First-principles data

formula  space group  case  method  result  measured
Pb1 Pt1  P6$_{3}$/mmc  (10-10) slab, 3.8 Å film  PBE  theoretical band gap 0.0 eV  -
Li2BaCaH6  Fm-3m  -  HSE06@PBE  theoretical band gap 2.9 eV  -
Mo1 W1  Cmmm  (010) slab, 9.0 Å film  LDA  work function 5.0 eV  -
Al2Cu  Cmcm  -  PBE+D3  density of states within about 0.2 eV of the Fermi level 0.347 states/eV per atom  -
Cs2 S3  Cmc2$_{1}$  (100) slab, 11.4 Å film  PBEsol  mean distance to the nearest neighbour 2.594 Å; distance between the film's outermost nuclei 10.64 Å; shortest distance between two atoms 2.062 Å  -
Hf1 O4 Si1  C2  -  PET-OMat-S (machine-learned potential)  volume 20 Å³/atom  Hf1 O4 Si1 (I41/amd): volume = 10.73 Å³/atom (diffraction)
epsilon-GaTe  -  sheet, 1 layer  rev-vdW-DF2  mean distance to the nearest neighbour 2.570 Å; height between the outermost atoms 5.013 Å; lattice constant a 4.098 Å  -
Al4 P2 S3  P-6m2  -  PET-MAD-S 1.6 (machine-learned potential)  bulk modulus 82 GPa  -